Computed values

compound & space group & case & theory & result & measured \\
\hline
In2GaAl2P5 & Cm & neutral P vacancy (next to 2 Al and 2 Ga), 30-atom cell, from the pure elements & PET-OMat-S+D3(BJ) (machine-learned potential) & E_f 3.7 eV & - \\
PdS & P42/mmc & - & r²SCAN & mean atomic volume 19 Å^3/atom & PdS (P42/m): volume = 17.07 Å³/atom (diffraction) \\
vacancy-ordered double perovskite cesium hexachlorostannate(IV) & Fm-3m & - & GGA-PBE & calculated band gap 2.6 eV & optical gap = 4.89 eV (powder, diffuse reflectance) \\
In5AlAsSb5 & P1 & - & LDA & a-axis lattice constant 4.479 Å; lattice parameter b 8.962 Å; cell parameter along the c axis 10.02 Å; ρ 5.592 g cm⁻³; average nearest-neighbor distance 2.694 Å; avg. distance from As to its 4 NNs 2.658 Å & - \\